compound, symmetry, system, method, result, experiment
Sn2GeSe6, P-3m1, -, r²SCAN+D3(BJ), a 3.752 angstrom; lattice constant c 18.54 angstrom, -
Al₂GaInO₆, R3, "substitutional cadmium impurity at the gallium site (Cd_Ga), 1-in-4 replacement", DFT (PBEsol), a 5.061 angstrom; lattice constant c 13.34 angstrom; avg. dopant–NN distance (6 neighbors) 2.233 angstrom; relative change in volume per atom 1.592 %, -
Ni₂YSi₂, I4/mmm, -, DFT (PBE), a 3.970 angstrom; lattice constant c 9.552 angstrom, "a = 3.963, c = 9.544 Å (powder X-ray diffraction)"
Ni₄Co₂FeMn, Pmm2, "substitutional copper impurity at the cobalt site (Cu_Co) (next to 2 Co, 2 Fe, 2 Mn and 6 Ni), dopant: Cu, 12.5%", DFT (PBEsol), a 3.501 angstrom; lattice constant b 3.484 angstrom; lattice constant c 7.028 angstrom; avg. dopant–NN distance (12 neighbors) 2.487 angstrom; relative change in volume per atom 0.405 %, -
RhRu, R3̄m, -, DFT (PBEsol), a 2.662 angstrom; lattice constant c 13.11 angstrom; crystal density 12.63 g/cm³; average nearest-neighbor distance 2.662 angstrom; shortest interatomic distance 2.662 angstrom, -
Ti₄CN₃, P4/mmm, -, DFT (PBE), a 3.018 angstrom; lattice constant c 8.549 angstrom, -
RbSbF₆, R3̄, -, DFT (PBEsol), a 7.684 angstrom; lattice constant c 7.740 angstrom, "a = 7.67 Å (single crystal, single-crystal X-ray diffraction)"
AlCd₂AgTe₄, Amm2, -, r2SCAN meta-GGA, a 9.050 angstrom; lattice constant b 8.991 angstrom; lattice constant c 12.99 angstrom, -
MoZrN₂, P3m1, "substitutional titanium impurity at the zirconium site (Ti_Zr), 1-in-9 replacement", DFT (PBEsol), a 2.968 angstrom; lattice constant c 5.554 angstrom; avg. dopant–NN distance (6 neighbors) 2.228 angstrom; relative change in volume per atom -1.143 %, -
Bi₂Te₂Se, P2/m, "substitutional iodine impurity at the tellurium site (I_Te) (site 2 of 3), dopant: I, 12.5%", PBE+D3(BJ), a 7.579 angstrom; lattice constant b 4.332 angstrom; lattice constant c 10.12 angstrom; avg. dopant–NN distance (6 neighbors) 3.331 angstrom; relative change in volume per atom 1.486 %, -
Ti₂CN, Imm2, -, DFT (PBE), a 2.966 angstrom; lattice constant b 5.414 angstrom; lattice constant c 5.141 angstrom, -
ScCrC2, P63/mmc, -, DFT (PBE), a 3.249 angstrom; lattice constant c 9.027 angstrom; crystal density 4.869 g/cm³; average nearest-neighbor distance 1.870 angstrom; shortest interatomic distance 1.530 angstrom, -
rock-salt LaTe, Fm3̄m, -, DFT (PBE), a 6.484 angstrom; crystal density 6.494 g/cm³; average nearest-neighbor distance 3.242 angstrom; shortest interatomic distance 3.242 angstrom, "a = 6.429 Å (NaCl type), density 6.68 g/cm³ (cubic, theoretical density)"
β-Ge3N4, P63/m, "C substituting for N (site 2 of 2), 12.5% C", DFT-LDA, a 8.150 angstrom; lattice constant c 3.047 angstrom; avg. dopant–NN distance (3 neighbors) 1.908 angstrom; relative change in volume per atom 2.175 %, -
SnTiTe₄, P3m1, "substitutional indium impurity at the tin site (In_Sn), 1-in-4 replacement", PBE+D3(BJ), a 3.913 angstrom; lattice constant c 12.82 angstrom; avg. dopant–NN distance (6 neighbors) 2.916 angstrom; relative change in volume per atom -0.474 %, -
SnSi4C3Ge2, P3m1, "Ga substituting for Si (site 4 of 4), 8.33% Ga", r2SCAN meta-GGA, a 3.486 angstrom; lattice constant c 14.73 angstrom; avg. dopant–NN distance (3 neighbors) 2.224 angstrom; relative change in volume per atom 0.666 %, -